Calculated properties

Al3BN2P2 [P-4m2], +1.6% biaxial strain in the (001) plane / optB88-vdW / lowest zone-centre optic mode frequency (negative when imaginary) 180.1 cm⁻¹
InGa5As6 [No. 157], uniaxial strain ∥ [11-20]: -1.5% / DFT-r2SCAN / lowest zone-centre optic mode frequency (negative when imaginary) 55.87 cm⁻¹
TiVP [No. 189] / DFT-PBEsol / lowest zone-centre optic mode frequency (negative when imaginary) 136.7 cm⁻¹
Hg4MgS4Te [Imm2] / DFT-PBEsol / formation energy from the elements -0.41 eV/atom
RuW3CN3 [No. 187] / PBEsol+DMFT / calculated energy band gap 0.00 eV
Rh2NiSb [No. 139] / PBEsol+SOC / net magnetic moment μ 0.09 Bohr magnetons per atom
VAg3 [No. 221], in the VPd3 lattice / DFT-r2SCAN / average nearest-neighbor distance 2.741 Å / average distance from the Ag site to its 12 nearest neighbors 2.741 Å
Sc3Te2Se [No. 164] / DFT-r2SCAN / density of states N(E) averaged over approximately E_F ± 0.2 eV 0.780 states/eV per atom
Zn5NiO6 [No. 12] / DFT-HSE06 / maximum atom-resolved spin moment 1.733 Bohr magnetons
cubic aluminum monophosphide, +1.5% [110]/[001] shear strain / r²SCAN+D3(BJ)-ATM (remark: without LO-TO splitting) / top zone-centre optical mode 447 cm⁻¹; vs observed: unstrained AlP (F-43m): zone-centre TO phonon = 54.6 meV (300 K)
Be2Si2P3As [No. 5] / DFT (LDA) / conduction-band effective mass 0.31 m_e
ruthenium tetraoxide (RuO4) [No. 121], under 6 GPa / HSE06+D3 (remark: without LO-TO splitting) / top zone-centre optical mode 1018 cm⁻¹
cesium bisulfide (CsHS) [No. 160] / HSEsol / calculated energy band gap 4.09 eV
Zr2Co2Cu [Immm] / PET-OMat-S (machine-learned potential) / VRH shear modulus G 36.70 GPa / Young's modulus (Voigt–Reuss–Hill average) 101.5 GPa / Poisson's ratio ν_H in the Hill approximation 0.383 / isotropic aggregate V_P 4.966 km s⁻¹ / speed of sound (shear waves, polycrystal) 2.165 km s⁻¹ / θ_D from the mean sound velocity 292.4 K
Ca2Sn3O8 [No. 12], uniaxial strain ∥ [010]: -1% / optB88-vdW / average volume per atom 14.3 Å3/atom
Cd2ZnS2Te [No. 156] / DFT-r2SCAN / formation energy from the elements -0.66 eV/atom
Ge3Si2C3 [Fmm2] / DFT-PBEsol (remark: without LO-TO splitting) / top zone-centre optical mode 725 cm⁻¹
AuH4WNS4 [I-4], on the lattice of AgH4WNS4 / r²SCAN+D3(BJ) / calculated lowest direct bandgap 1.867 eV
ordered In0.25Ga0.75N [No. 38], (001)-plane biaxial strain: -2% / PET-OMAD-S (machine-learned potential) / average volume per atom 12.2 Å3/atom
CaThF6 [No. 225] / PET-MAD-S 1.6 (machine-learned potential) / lowest zone-centre optic mode frequency (negative when imaginary) -40.80 cm⁻¹
α-divanadium pentoxide, uniaxial strain ∥ [010]: +4.5% / MACE-MPA-0 (machine-learned potential) (remark: doubtful: it relaxed to a cell whose proportions differ from the given one's by over 8%; without LO-TO splitting) / top zone-centre optical mode 1010 cm⁻¹; vs observed: unstrained V2O5 (Pmmn): highest zone-centre phonon = 992 cm⁻¹ (Raman spectroscopy)
Bi2SnSe5 [No. 1] / r²SCAN+D3(BJ) / conduction-band effective mass 0.63 m_e
YSc2InN4 [No. 123] / DFT (LDA) / calculated energy band gap 0.44 eV
germanium(IV) oxide (GeO2) [No. 141] / DFT-HSE06 / calculated lowest direct bandgap 5.105 eV; vs observed: GeO2 (rutile, P42/mnm): band gap = 4.68 eV (10 K, optical absorption)